Computed values

Crystal, Space group, Case, measured, Theory, Remark, Result
CoAuP, "P4/nmm, #129", -, -, r2SCAN+rVV10, -, formation energy per atom -0.1 eV/atom
Fr2CuAgS4, "Amm2, #38", -, -, hybrid DFT (HSE06), -, calculated energy band gap 1.7 eV
Hf2N2Se, "P63/mmc, #194", -, -, PET-OMAD-S (machine-learned potential), -, formation energy per atom -1.8 eV/atom
B4NP2As, "R3m, #160", -, -, GFN1-xTB (tight binding), -, min. optical phonon freq. at Γ (imag. as negative) 123.4 1/cm
MnHfF6, "R-3, #148", -, -, WC, -, largest atomic spin magnetic moment 4.628 μ_B
Cs2AgCl7, I4/mmm, -, -, MACE-MPA-0 (machine-learned potential), without LO-TO splitting, highest Γ-point phonon frequency 333 1/cm
Sr2HfS4, I4/mmm, -, -, MACE-MPA-0 (machine-learned potential), -, V/N 26 Å^3/atom
Rh4TiAl5, "P4/mmm, #123", -, -, rev-vdW-DF2, doubtful: it includes the strain energy of another functional's geometry, formation energy per atom -0.9 eV/atom
WGe2, I4/mmm, -, -, DFT-PBEsol, without LO-TO splitting, highest Γ-point phonon frequency 269 1/cm
ordered TiS0.5Se1.5, "Pm, #6", +3% uniaxial strain along [100], -, HSE06+D3(BJ), -, calculated energy band gap 0.0 eV
ScAlTa2O8, "Imm2, #44", -, -, TASK, -, calculated Eg^dir 4.111 eV
L12 TaRh3, Pm-3m, +2.4% uniaxial strain along [001], -, HISS+SOC, -, min. optical phonon freq. at Γ (imag. as negative) 118.4 1/cm
BaSrBi10, C2/m, +6.75% shear strain between [010] and [100], -, PET-OMat-S (machine-learned potential), doubtful: it relaxed to a cell whose proportions differ from the given one's by over 8%, total energy per atom referenced to zero strain 6.102 meV per atom; tangential stress 0.937 GPa
LuGeTe3, P-31m, -, -, SevenNet-0+D3(BJ) (machine-learned potential), -, formation energy per atom -0.7 eV/atom
cubic inverse perovskite Sr3SiO, -, -, -, BEEF-vdW, -, B0 46 GPa
CuO, "P42/mmc, #131", -, "CuO (C2/c): shear modulus = 47 GPa (polycrystal, measured elastic data extrapolated to full density), Young's modulus = 125 GPa (polycrystal, measured elastic data extrapolated to full density)", DFT (r2SCAN), -, "near-Fermi-level density of states (DOS, window half-width ≈ 0.2 eV) 0.535 states/eV per atom; Fermi-surface average of vF 3.095 10⁵ m/s; VRH shear modulus G 21.76 GPa; E_VRH 62.52 GPa; C11 222.4 GPa; C12 85.95 GPa"
HfV2C, "Cmmm, #65", on the lattice of HfTi2C, -, DFT (r2SCAN), -, total magnetic moment per atom 0.2 μB/atom
SOF2, "P1, #1", -, -, HSE06+D3(BJ), -, min. optical phonon freq. at Γ (imag. as negative) 47.97 1/cm
Tl3InP2Bi2, "C2, #5", -, -, hybrid DFT (HSE06), -, V/N 33 Å^3/atom
Pb2Be4S3Se3, "P3m1, #156", -, -, hybrid DFT (HSE06), -, calculated energy band gap 0.0 eV
defect chalcopyrite CdIn2Te4, -, -, "band gap = 1.2 eV (295 K, photocurrent spectroscopy)", hybrid DFT (HSE06), -, calculated energy band gap 1.6 eV
PdAu2Zn2, "R-3m, #166", -, -, DFT-PBEsol, without LO-TO splitting, highest Γ-point phonon frequency 186 1/cm
PbSn2Te3, "P-3m1, #164", -, -, B3PW91, -, calculated energy band gap 0.8 eV
ScCuSe2, "P-3m1, #164", -, -, vdW-DF3-opt2, doubtful: the gap is so narrow that the bands may be crossed or inverted, calculated Eg^dir 0.583 eV